{"formula": "Fe₃TeO₆", "sg": "R3", "case": "-0.75% strain applied along the [0001] axis", "xc": "SevenNet-0 (machine-learned potential)", "energy relative to the unstrained cell [meV/atom]": 0.196, "uniaxial stress, positive in tension [GPa]": -0.748}
{"formula": "InYAl₂N₄", "sg": "Cm", "xc": "HSE06@PBE", "calculated band gap [eV]": 2.6}
{"formula": "Y3InN4", "sg": "R-3m", "case": "-1.6% uniaxial strain along [0001]", "xc": "PBEsol", "volume [Å³/atom]": 14}
{"formula": "ZnIn₂", "sg": "I4/mcm", "case": "+0.8% strain applied along the [001] axis", "xc": "PBE", "mean transverse strain [%]": -0.206}
{"formula": "CaF₂", "sg": "Fm3̄m", "xc": "GLLB-SC", "hole mass (harmonic mean over directions) [m_e]": 2.504}
{"formula": "ordered Si₀.₅Sn₀.₅", "sg": "P3m1", "xc": "MACE-MPA-0 (machine-learned potential)", "volume [Å³/atom]": 27}
{"formula": "ZrSSe", "sg": "P3m1", "xc": "PBE+D3(BJ)", "volume [Å³/atom]": 23}
{"formula": "Hf₂ZrGeO₈", "sg": "Cmmm", "xc": "PBEsol", "formation energy [eV/atom]": -3.1}
{"formula": "In7AlP8", "sg": "P-42m", "xc": "PBEsol", "hole mass (harmonic mean over directions) [m_e]": 0.152}
{"formula": "MnI₂", "sg": "C2/m", "case": "-1.6% strain applied along the [010] axis", "xc": "rev-vdW-DF2", "longest distance from Mn to its first shell of neighbours [Å]": 2.905, "mean transverse strain [%]": 0.392}
{"formula": "HfPd2Te4Se2", "sg": "P3m1", "case": "+1.6% biaxial strain in the (0001) plane, other dimensions held", "xc": "rSCAN", "calculated band gap [eV]": 0.0}
{"formula": "KBiHf₂O₆", "sg": "Pmm2", "xc": "HSE06@PBE", "calculated smallest direct gap [eV]": 4.959}
{"formula": "YGa₂N₃", "sg": "Cmcm", "xc": "r2SCAN", "electron effective mass [m_e]": 0.41}
{"formula": "Ti₂CuAl₂", "sg": "R3m", "xc": "PET-OMat-S (machine-learned potential)", "remark": "without LO-TO splitting", "highest zone-center phonon [cm-1]": 310}
{"formula": "ScGa₂AlO₆", "sg": "R3", "xc": "r²SCAN+rVV10", "hole mass (harmonic mean over directions) [m_e]": 1.931}
{"formula": "alumotantite (AlTaO₄)", "case": "-1% strain applied along the [010] axis", "xc": "PET-OMat-S (machine-learned potential)", "volume [Å³/atom]": 10, "expt.": "unstrained AlTaO4 (Pbcn): volume = 10.06 Å³/atom (diffraction)"}
{"formula": "K₃TaNb₂O₉", "sg": "Cm", "case": "-1% equibiaxial strain in (100)", "xc": "PBEsol", "volume [Å³/atom]": 13}
{"formula": "HoRu₂Sn₂", "sg": "I4/mmm", "xc": "PET-OMat-S (machine-learned potential)", "remark": "without LO-TO splitting", "highest zone-center phonon [cm-1]": 251}
{"formula": "IrAu", "sg": "Pm3̄m", "xc": "LDA", "remark": "doubtful", "mean Fermi velocity [10⁵ m/s]": 3.837}
{"formula": "galena (PbS)", "sg": "Fm3̄m", "case": "+1.5% equibiaxial strain in (001)", "xc": "r2SCAN", "remark": "without LO-TO splitting", "highest zone-center phonon [cm-1]": 42, "expt.": "unstrained PbS (Fm-3m): highest zone-centre phonon = 65 cm⁻¹ (at 300 K)"}
{"formula": "Ba2OsAlSe6", "sg": "Fm-3m", "xc": "PBEsol", "bulk modulus [GPa]": 68}
{"formula": "HfB2", "sg": "P6/mmm", "case": "on the lattice of TiB2", "xc": "LDA", "density of states within about 0.2 eV of the Fermi level [states/eV per atom]": 0.094}
{"formula": "TaSiC₂", "sg": "P3m1", "xc": "PBEsol", "density of states within about 0.4 eV of the Fermi level [states/eV per atom]": 0.305}
{"formula": "In2AsSb", "sg": "P3m1", "xc": "PET-MAD-S 1.6 (machine-learned potential)", "lowest optical phonon at the zone centre (negative if imaginary) [cm⁻¹]": 36.39}
{"formula": "Pb₆S₅Se", "sg": "C2/m", "xc": "revTPSS", "calculated smallest direct gap [eV]": 0.407}
{"formula": "NbMo₃S₈", "sg": "Imm2", "case": "+1.6% equibiaxial strain in (010)", "xc": "PBE+D3(BJ)", "remark": "doubtful", "density of states within about 0.4 eV of the Fermi level [states/eV per atom]": 0.235}
{"formula": "vacancy-ordered double perovskite Cs₂PbCl₆", "sg": "Fm3̄m", "xc": "HSE06@PBE", "calculated band gap [eV]": 2.5}
{"formula": "Li₂NiHfS₄", "sg": "P2/m", "xc": "PBEsol", "density [g/cm³]": 4.810, "mean distance to the nearest neighbour [Å]": 2.375, "lattice constant a [Å]": 6.165, "lattice constant b [Å]": 3.435, "lattice constant c [Å]": 6.245, "β of the conventional cell [°]": 98.08}
{"formula": "Cd₂ZnSeTe₂", "sg": "P3m1", "xc": "GW (G0W0 from PBE)", "calculated band gap [eV]": 1.0}
{"formula": "LaLuY₂O₆", "sg": "Pm", "case": "-2% strain applied along the [010] axis", "xc": "WC", "electron effective mass [m_e]": 0.94}
{"formula": "BaEuNi₄P₄", "sg": "C2/m", "case": "-1.2% equibiaxial strain in (100)", "xc": "PBEsol", "lattice constant a [Å]": 11.88, "lattice constant b [Å]": 3.816, "lattice constant c [Å]": 7.653, "density [g/cm³]": 6.544, "mean distance to the nearest neighbour [Å]": 2.394, "shortest distance from P to its first shell of neighbours [Å]": 2.190}
{"formula": "rock-salt LaAs", "sg": "Fm3̄m", "case": "at p = 4 GPa", "xc": "PBEsol", "calculated band gap [eV]": 0.0}